Simulation summary

* NbGaC₂ (R3m): DFT-PBE lowest optical phonon at the zone centre (negative if imaginary) 130.0 cm⁻¹
* Al₂O₃ (R3m), +1.5% [11-20] uniaxial strain, lateral dimensions fixed: DFT-PBE calculated band gap 3.85 eV [expt.: unstrained Al2O3 (hR10, R-3c): band gap = 8.7 eV (ceramic, >99% purity)]
* FeB-type HfSi (Pnma), +1.2% biaxial strain parallel to (100): RPBE density of states within about 0.2 eV of the Fermi level 0.217 states/eV per atom
* Zr₂AlAgO₆ (P4/mmm): MACE-MPA-0 (machine-learned potential) volume 13.7 Å³/atom
* Sc2AlN3 (P-3m1): DFT-PBEsol (remark: doubtful: the gap is so narrow that the bands may be inverted) electron effective mass 0.29 m_e
* Ge2SSe (Pmn21): rev-vdW-DF2 hole mass (harmonic mean over directions) 0.312 m_e, shear modulus (Hill average) 20.09 GPa, Young's modulus (Hill average) 48.92 GPa, Poisson's ratio (Hill average) 0.218
* Nb₃Zr (Cmmm), -1.2% biaxial strain parallel to (001): PET-OMat-S (machine-learned potential) volume 19.2 Å³/atom
* 2H-WS₂, [11-20] axis strained uniaxially by -1.5%: r2SCAN+D3(BJ) (remark: without LO-TO splitting) highest zone-center phonon 447 cm-1 [expt.: unstrained WS2 (P63/mmc): highest zone-centre phonon = 438.3 cm⁻¹ (powder, 300 K, infrared reflectance)]
* NaCoCl3 (Cmcm): MACE-MPA-0 (machine-learned potential) formation energy -1.11 eV/atom
* rock-salt BaS (Fm-3m): DFT-HSE06 calculated band gap 3.17 eV [expt.: band gap = 3.8 eV (rock salt, indirect)]
* TiNaSi₂O₆ (C2/c): DFT-PBEsol largest spin moment on one atom 0.857 μB
* ZnS (Fm-3m), at 12 GPa: DFT-PBE enthalpy relative to the R3m structure -3.26 meV/atom